DFT results

[r2SCAN] Al4PAs2Sb (R3m, rhombohedral), external pressure of 3 GPa: computed band gap = 0.60 eV
[PBEsol] Cu2InGaW4O16 (C2, monoclinic): volume = 11.1 Å³/atom
[r2SCAN+D3(BJ)] NaH2N (P-421m) (remark: without LO-TO splitting): highest zone-center phonon frequency = 3391 cm-1; vs experiment: NaH2N (Fddd): highest zone-centre phonon = 3261 cm⁻¹ (powder, 295 K, Raman spectroscopy)
[HSE06] Hf2GaO (hafnium gallium oxide) (R3m, rhombohedral), constrained to the Ti2GaO lattice: density of states within about 0.2 eV of the Fermi level = 0.492 states/eV per atom, mean Fermi velocity = 3.552 10⁵ m/s
[PBEsol0] Bi3AsS3Te3 (Pm, monoclinic): computed band gap = 1.24 eV
[r2SCAN] Hg2SiGeP4 (I-4, tetragonal) (remark: without LO-TO splitting): highest zone-center phonon frequency = 459 cm-1
[PET-MAD-S 1.6 (machine-learned potential)] WRh2Al (P4/mmm) (remark: without LO-TO splitting): highest zone-center phonon frequency = 337 cm-1
[DD-PBE0] PbSiS2Se2 (C2, monoclinic): computed band gap = 1.25 eV
[LDA] CaMgRh2C2 (calcium magnesium rhodium carbide) (Fmmm, orthorhombic) (remark: doubtful: it includes the strain energy of another functional's geometry): formation energy = 0.12 eV/atom
[PBEsol] MgGa2Se4 (magnesium gallium selenide) (I-42m, tetragonal): elastic constant C33 = 46.73 GPa, elastic constant C44 = 20.54 GPa, Poisson's ratio (Hill average) = 0.295
[AM05] Cr2S3 (R-3c): net magnetic moment = 1.20 μB/atom
[r2SCAN] intermetallic TaTiMo2 (C2/m, monoclinic): density of states within about 0.2 eV of the Fermi level = 1.049 states/eV per atom, mean Fermi velocity = 4.677 10⁵ m/s, Drude plasma energy (mean over directions) = 6.997 eV, resistivity times mean free path, ρλ (mean over directions) = 5.802 10⁻¹⁶ Ω m²
[r2SCAN+SOC] Nb2AlC (niobium aluminum carbide) (R-3m, rhombohedral): density of states within about 0.2 eV of the Fermi level = 0.559 states/eV per atom, mean Fermi velocity = 4.173 10⁵ m/s
[BEEF-vdW] BeCu2BrCl3 (Cm): mean electron effective mass = 0.36 m_e
[PBEsol] ordered In0.25Ga0.75N (R3m, rhombohedral), +0.75% [1-100]/[11-20] shear strain: computed smallest direct gap = 0.538 eV; vs experiment: In0.25Ga0.75N (alloy, wurtzite, P63mc): band gap = 2.71 eV (film, spectroscopic ellipsometry)
[PBEsol+D3(BJ)] BeZn3Te4 (beryllium zinc telluride) (P-43m, cubic): volume = 25.4 Å³/atom
[r2SCAN] TlGaS2 (I4/mcm) (remark: without LO-TO splitting): highest zone-center phonon frequency = 386 cm-1
[PBEsol] ordered Ni2Ge0.5Si0.5 (P4/mmm, tetragonal) (remark: without LO-TO splitting): highest zone-center phonon frequency = 426 cm-1
[PBEsol] Ba2LiMgAu4Zn4 (C2/m, monoclinic): volume = 21.6 Å³/atom
[PET-OMAD-S (machine-learned potential)] α-ruthenium tetraphosphide (P21/c, monoclinic): bulk modulus = 149 GPa
[r2SCAN+D3(BJ)] ScGaAl2O6 (scandium gallium aluminum oxide) (R3m, rhombohedral): mean electron effective mass = 0.47 m_e
[rev-vdW-DF2] Ga3BNAs3 (Cm, monoclinic): computed band gap = 0.00 eV
[r2SCAN+rVV10] SiP (silicon phosphide) (P-3m1, trigonal): computed smallest direct gap = 2.160 eV; vs experiment: SiP (Cmc21): band gap = 1.71 eV
[evGW0@PBEsol] CdGaAsS (R3m, rhombohedral), +2% isotropic strain within the (0001) plane: computed smallest direct gap = 1.272 eV
[PBEsol] intermetallic Ti2WIn (P4/mmm, tetragonal), +1% [110] uniaxial strain: lowest optical phonon at the zone centre (negative if imaginary) = 120.1 cm⁻¹
[PBE0] CdPSeS2 (C2/m): computed smallest direct gap = 3.749 eV
[r2SCAN] Hf3ZrZn2N2 (hafnium zirconium zinc nitride) (Cm, monoclinic): density of states within about 0.4 eV of the Fermi level = 0.380 states/eV per atom, highest zone-centre vibration of the computed cell = 547.6 cm⁻¹, energy of mixing from Hf2ZnN and Zr2ZnN in the R-3m structure = -4.465 meV/atom
[LDA] intermetallic Zr5TaIr2 (P-4m2, tetragonal) (remark: doubtful: it includes the strain energy of another functional's geometry): formation energy = -0.43 eV/atom
[MS2] WC-type osmium monoboride: volume = 10.2 Å³/atom
[PBEsol] Hf2SiN4 (P-3m1, trigonal): formation energy = -0.99 eV/atom
[MS-B86bl] intermetallic Ba2Au (Amm2, orthorhombic): formation energy = -0.47 eV/atom
[PBEsol] In2Ga3BP6 (Pmm2, orthorhombic) (remark: without LO-TO splitting): highest zone-center phonon frequency = 603 cm-1